Calculated properties

With DFT (PBE), we obtain for the (001) surface of yttrium orthotantalate [P2₁] (16.1 Å thin film) a CBM depth below vacuum of 1.11 eV.

With rev-vdW-DF2, we obtain for the (010) surface of W₂GeSi₃ [Amm2] (6.9 Å thin film) a vacuum work function of 4.56 eV.

Calculations on Lu₂SO₂ [Ima2] with r2SCAN+D3(BJ) yield a hole effective mass m_h* harmonically averaged over directions of 1.721 mₑ.

With DFT (r2SCAN), we obtain for a neutral phosphorus-site vacancy (V_P) (next to 3 Al and 1 Ga) in GaAl₄P₅ [Imm2] (30-atom supercell, elemental reference states) a ΔE_f of 4.48 eV.

Calculations on an atomically thin sheet of γ-indium(II) selenide (1L) with HSE06@PBE yield a CBM depth below vacuum of 4.13 eV. As measured, InSe (layered, R3m) has an electron affinity of 4.45 eV (few layers).

With DFT (PBEsol), we obtain for BaSrF₂I₂ [P2₁/m] a lowest zone-centre optic mode frequency (negative when imaginary) of 14.39 cm^-1.

Calculations on the (100) surface of BaTa2O6 [Pbam] (6.1 Å film) with HSE06@PBE yield a computed minimum direct band gap of 5.317 eV. Experiment gives bulk BaTa2O6 (tetragonal, P4/mbm) a band gap of 3.8 eV.

Calculations on an atomically thin sheet of dithallium oxide [R3̄m] (4 ML) with rVV10 yield an IP of 4.78 eV.

Calculations on a substitutional selenium impurity at the boron site (Se_B) (site 2 of 3) in yttrium tetraboride [P4/mbm] (1 out of 32) with DFT (PBE) yield a near-Fermi-level density of states (DOS, window half-width ≈ 0.4 eV) of 0.133 states/eV per atom.

With SevenNet-l3i5 (machine-learned potential), we obtain for Sn₂Ge₄Se₃Te₃ [Cm] (remark: without LO-TO splitting) a highest-frequency Γ mode without LO–TO splitting of 177 cm^-1.

Calculations on the (010) surface of CdZn₃O₄ [Cm] (8.3 Å thin film) with DFT (PBE) yield an IP of 5.84 eV.

With DFT (PBEsol), we obtain for TaNb3N4 [Imm2] an E_form of -1.34 eV atom⁻¹.

Calculations on a substitutional gold impurity at the zinc site (Au_Zn) (site 1 of 2) in CdZn₂In₂O₆ [R3m] (1 out of 8) with DFT (PBE) (remark: doubtful: the moment doesn't fit the electron count, so bands are partly filled on this k-mesh) yield a total magnetization of the cell of 0.556 μB and a largest single-site spin moment (m_max) of 0.206 μB.

With r2SCAN+D3(BJ), we obtain for a substitutional bismuth impurity at the sulfur site (Bi_S) (site 1 of 4) in NbMoS₄ [Cm] (1 out of 24) a substitution energy of 2.05 eV.

Calculations on WGeSi [I4mm] with rev-vdW-DF2 yield a near-Fermi-level density of states (DOS, window half-width ≈ 0.2 eV) of 0.187 states/eV per atom and a mean magnitude of the group velocity on the Fermi surface of 4.648 10⁵ m/s.

With HSE06@PBE, we obtain for wurtzite indium monophosphide a computed energy band gap of 1.33 eV. In the lab, InP (P63mc) shows a band gap of 1.42 eV (nanostructure, 300 K, photoluminescence).

With GFN1-xTB (tight binding), we obtain for a neutral hydrogen interstitial defect (Hᵢ) in titanium disulphide [P3̄m1] (27 atoms/cell) (remark: doubtful: it relaxed to a cell whose proportions differ from the given one's by over 8%) a near-Fermi-level density of states (DOS, window half-width ≈ 0.4 eV) of 0.555 states/eV per atom.

With DFT (PBE), we obtain for Ga₂AlInO₆ [R3] (remark: doubtful) a hole effective mass m_h* harmonically averaged over directions of 1.468 mₑ.

With WC, we obtain for the (101̄0) surface of wurtzite gallium mononitride [P6₃mc] (8.3 Å thin film) an IP of 5.90 eV. In experiments on GaN (P63mc), the ionisation energy is 7.5 eV (p-type; sum of electron affinity and band gap).

Calculations on the (110) surface of HfTaSi [Fmmm] (8.9 Å film) with SevenNet-l3i5 (machine-learned potential) yield a γ_surf of 2.12 J/m².

Calculations on a film with its surfaces parallel to the (0001) planes of metallic silver (ca. 12 Å thick, outermost silver exchanged for copper) with DFT (PBEsol) yield a near-Fermi-level density of states (DOS, window half-width ≈ 0.2 eV) of 0.334 states/eV per atom.

With DFT (PBE), we obtain for the (110) surface of B2 AlPd (8.6 Å thin film) (remark: doubtful: it includes the strain energy of another functional's geometry) a γ_surf of 1.12 J/m².

Calculations on the (010) surface of In₂GaAs₃ [Cc] (6.3 Å thin film) with SevenNet-0+D3(BJ) (machine-learned potential) yield a γ_surf of 0.67 J/m².

Calculations on a neutral hafnium-site vacancy (V_Hf) in HfZrTiN₃ [P3m1] (24 atoms/cell) with DFT (r2SCAN) yield a near-Fermi-level density of states (DOS, window half-width ≈ 0.4 eV) of 0.305 states/eV per atom.

With DFT (LDA), we obtain for a film with its surfaces parallel to the (110) planes of lithium aluminide (film thickness ~11 Å) a near-Fermi-level density of states (DOS, window half-width ≈ 0.2 eV) of 0.238 states/eV per atom.

Calculations on a substitutional tin impurity at the indium site (Sn_In) (site 1 of 2) in In₃Ga₂AlP₆ [P1] (1 out of 9) with r2SCAN+SOC (remark: doubtful: it includes the strain energy of another functional's geometry) yield a substitution energy of 1.67 eV.

Calculations on the (11-20) surface of CaCd2P2 [P-3m1] (4.3 Å film) with PBE0@PBE yield a computed minimum direct band gap of 2.432 eV. Measurements on bulk CaCd2P2 (P-3m1) find a band gap of 1.58 eV (powder, photoluminescence).

Calculations on a neutral ruthenium-site vacancy (V_Ru) in ruthenium monoaluminide [R3̄m] (+1% biaxial strain in the (111) plane, 32-atom supercell) with DFT (r2SCAN) yield a near-Fermi-level density of states (DOS, window half-width ≈ 0.4 eV) of 0.671 states/eV per atom.

Calculations on a (0001) film of Te (about 8 Å thick, with S for the outermost Te) with DFT (PBE) (remark: doubtful) yield a near-Fermi-level density of states (DOS, window half-width ≈ 0.2 eV) of 0.446 states/eV per atom.

Calculations on Zr substituting for Ta (site 2 of 3) in Ta3NbN4 [Pmm2] (1 in 12) with DFT (PBE) yield a lattice parameter a of 2.963 angstrom, a cell length b of 5.796 angstrom, a unit cell dimension c of 5.132 angstrom, a doped-site bond distance d_avg, averaged over the 6 nearest neighbours of 2.287 angstrom and a volumetric strain based on volume per atom of 0.804 %.

Calculations on the (010) surface of HfZrO4 [P21/m] (7.2 Å film) with DFT (PBEsol) yield a computed minimum direct band gap of 3.655 eV.

With PET-OMat-S (machine-learned potential), we obtain for the (100) surface of Sn₂SeTe [C2/m] (21.3 Å thin film) a γ_surf of 0.21 J/m².